Calculated properties

Sc3AlGaN5 (space group Cmcm) | r2SCAN meta-GGA | volume: 10.5 Å³ per atom
layered LiRhO2 (space group R-3m) | DFT (PBE) | volume: 9.7 Å³ per atom
Fe3Ge (space group Pm-3m) | MACE-MPA-0 (machine-learned potential) | volume: 12.2 Å³ per atom [expt.: Fe3Ge (P63/mmc): volume = 12.21 Å³/atom (diffraction)]
hexagonal Cu2ScN2I (space group P-6m2, #187) | r2SCAN meta-GGA | volume: 14.5 Å³ per atom
orthorhombic InIr3CoFe3 (space group Pmmm, #47) | SevenNet-l3i5 (machine-learned potential) | volume: 13.9 Å³ per atom
monoclinic Al3GaIn2P6 (space group Cm, #8) | DFT (PBE) | volume: 22.6 Å³ per atom
rock salt ScN (space group Fm-3m, #225) | SevenNet-l3i5 (machine-learned potential) | volume: 11.5 Å³ per atom [expt.: volume = 10.94 Å³/atom (diffraction)]
orthorhombic Zn4SSeTe2 (space group Pmm2, #25) | DFT (PBE) | volume: 25.5 Å³ per atom
orthorhombic FeTeSe (space group Pmn21, #31) | DFT-LDA | volume: 18.1 Å³ per atom
Au2O3 (space group Fdd2) | r2SCAN meta-GGA | volume: 13.3 Å³ per atom [expt.: volume = 12.95 Å³/atom (diffraction)]
orthorhombic PbGe3 (space group Cmcm, #63) | SevenNet-0 (machine-learned potential) (remark: doubtful: it relaxed to a cell whose proportions differ from the given one's by over 8%) | volume: 29.3 Å³ per atom
hexagonal WZrC2 (space group P-6m2, #187) | MACE-MPA-0 (machine-learned potential) | volume: 11.6 Å³ per atom
cubic Ag4Sc3Mg (space group Im-3m, #229) | PET-MAD-S 1.6 (machine-learned potential) | volume: 19.7 Å³ per atom
cubic perovskite TiBaO3 | r2SCAN meta-GGA | volume: 12.8 Å³ per atom [expt.: volume = 12.87 Å³/atom (diffraction)]
FeSi-type RuGe | PET-OMAD-S (machine-learned potential) | volume: 14.0 Å³ per atom
monoclinic Bi2NbTa (space group Pc, #7) | PW91 | volume: 23.5 Å³ per atom
GeSi4C5 (space group I-4m2) | DFT (PBE) | volume: 10.8 Å³ per atom
YRe2GeC (space group Cmcm) | DFT (PBEsol) | volume: 15.9 Å³ per atom
tetragonal SnF4 (space group I4/mmm, #139) | PBE+D3(BJ) | volume: 13.9 Å³ per atom [expt.: volume = 13.01 Å³/atom (diffraction)]
hexagonal TlMo3Te3 (space group P63/m, #176) | SevenNet-l3i5 (machine-learned potential) | volume: 27.2 Å³ per atom [expt.: volume = 25.20 Å³/atom (diffraction)]
As (space group Pm-3m) | DFT (PBEsol) | volume: 19.5 Å³ per atom [expt.: As (R-3m): volume = 21.52 Å³/atom (299 K, diffraction)]
B2 CuY | CHGNet 0.3.0 (machine-learned potential) | volume: 20.8 Å³ per atom
wurtzite HgSe (space group P63mc) | PET-OMAD-S (machine-learned potential) | volume: 28.8 Å³ per atom [expt.: HgSe (F-43m): volume = 28.15 Å³/atom (diffraction)]
monoclinic SeS11 (space group C2, #5) | PBE+D3(BJ) (remark: doubtful) | volume: 23.9 Å³ per atom
orthorhombic TaZrSi4 (space group F222, #22) | DFT (PBEsol) | volume: 15.2 Å³ per atom
SrPbNiWO6 (space group F-43m) | PET-OMat-S (machine-learned potential) | volume: 12.9 Å³ per atom
rhombohedral Al7Ga (space group R-3m, #166) | PET-MAD-S 1.6 (machine-learned potential) | volume: 16.0 Å³ per atom
monoclinic Sn2GeSi5C4 (space group Pm, #6) | DFT (PBE) | volume: 15.2 Å³ per atom
rhombohedral SnCdAs2 (space group R-3m, #166) | DFT (PBEsol) | volume: 22.2 Å³ per atom
tetragonal Ni2CoSi6 (space group I4/mmm, #139) | MACE-MPA-0 (machine-learned potential) | volume: 13.3 Å³ per atom
ZnTe | PBE+D3(BJ) | volume: 27.9 Å³ per atom [expt.: volume = 28.22 Å³/atom (diffraction)]
rhombohedral PtTe (space group R-3m, #166) | DFT-LDA | volume: 22.1 Å³ per atom [expt.: volume = 22.65 Å³/atom (diffraction)]